At the HSE06 level, Na2TlInF6 [Pc] shows a calculated band gap of 5.67 eV. According to r2SCAN, cubic VN has a formation energy of -1.22 eV per atom. In experiments on it, the formation enthalpy is -217.1 kJ/mol (combustion calorimetry). According to r2SCAN, Na2IrO4 [C2/c] has a volume of 12.7 Å³ per atom. At the r2SCAN level, Eu2(CN2)F2 [P-3m1] (remark: the magnetic order is undecided) shows a largest atomic moment of 6.74 μB, a magnetisation of 1.41 T and a lead of parallel spins over the best other order of 0.0 meV per magnetic atom. At the r2SCAN+D4 level, GeS2Br6F6 [R-3m] shows a density of 3.29 g/cm³ and an energy above competing phases of 11 meV/atom. According to r2SCAN, Li2PrPb6 [F-43m] (remark: 4f moments left out) has a net magnetic moment of 0.00 μB per atom. According to r2SCAN+U, Co2TeO6 [P-31m] has a volume of 11.6 Å³ per atom. According to HSE06, Cs4KF5 [I4/m] has a calculated least direct gap of 7.43 eV. At the r2SCAN+rVV10 level, PbBiInTe4 [P3m1] shows a formation energy of -0.36 eV per atom. According to HSEsol, In4IBr3 [Pmm2] has a net magnetic moment of 0.00 μB per atom. According to HSE06, Ba5Bi2O9(O2) [Amm2] has a calculated band gap of 2.74 eV. According to r2SCANh, Sr2CaGeH2 [Cmcm] has a net magnetic moment of 0.00 μB per atom. At the PBE level, YOs2 [Fd-3m] shows a net magnetic moment of 0.00 μB per atom. According to HSE06, Cs2KBP2 [R-3m] has a calculated least direct gap of 2.55 eV. At the r2SCAN level, YFeO2 [R-3m] shows a net magnetic moment of 0.00 μB per atom. At the r2SCAN+U level, GaCrV2O6 [R3] shows a formation energy of -2.38 eV per atom. According to PBEsol+DMFT at 600 K, paramagnetic, NaMn7O12 [Im-3] has a largest instantaneous local moment along one axis by DMFT of 4.03 μB, a paramagnet's largest lasting local moment along one axis by DMFT of 3.9 μB and a paramagnet's gap by DMFT of 0.0 eV. At the PBE level, Zr3Ni8Ga5 [Pm-3m] shows a density of 8.14 g/cm³, an energy above competing phases of 46 meV/atom, a cohesive energy of 4.84 eV/atom and a states at Fermi level of 0.66 per eV per atom. At the PBE level, NbPdSi [Pnma] shows a density of 8.23 g/cm³, an energy above competing phases of -22 meV/atom, a cohesive energy of 5.78 eV/atom and a states at Fermi level of 0.59 per eV per atom. At the r2SCAN level, K2MgPdF6 [Pmma] shows a density of 3.76 g/cm³ and a cohesive energy of 4.08 eV/atom. At the PBEsol+DMFT at 600 K, paramagnetic level, BiCuF6 [R-3] (double counting: following, kelvin: 600) shows a paramagnet's gap by DMFT of 4.2 eV, a paramagnet's largest lasting local moment along one axis by DMFT of 1.8 μB and a largest instantaneous local moment along one axis by DMFT of 1.87 μB. According to r2SCAN, HfMnH3 [Cmcm] has a formation energy of -0.28 eV per atom. According to r2SCAN+U, Li2Co2O5 [P-1] has a formation energy of -1.37 eV per atom. According to r2SCAN+rVV10, orthorhombic-I ZrO2 has a net magnetic moment of 0.00 μB per atom. According to PBE, Pr2GeCl2 [P-3m1] has a volume of 32.2 Å³ per atom. According to r2SCAN, Sm2WSiO8 [I-4m2] has a volume of 14.1 Å³ per atom. According to HSE06, PaO2I [C2/m] has a calculated least direct gap of 1.79 eV. According to r2SCAN, Cs2SiF6 [Fm-3m] has a volume of 19.5 Å³ per atom. Experiment gives Cs2SiF6 (Fm-3m) a volume of 19.52 Å³/atom (diffraction). At the r2SCAN+rVV10 level, alpha-GeTe [R3m] shows a density of 6.12 g/cm³ and a cohesive energy of 3.33 eV/atom. As measured, it has a density of 6.29 g/cm³ (rhombohedral, low-temperature, x-ray density) and a cohesive energy of 589 kJ/mol (heats of formation). According to r2SCAN+rVV10, Li2Cr2O7 [C2] has a volume of 12.1 Å³ per atom. At the r2SCAN+U level, LiNiF4 [P21/c] shows a formation energy of -2.34 eV per atom. According to vdW-DF-cx, MgCl2 [Pa-3] has a formation energy of -1.96 eV per atom. Experimentally, MgCl2 (R-3m) has a formation enthalpy of -641.32 kJ/mol (298.15 K).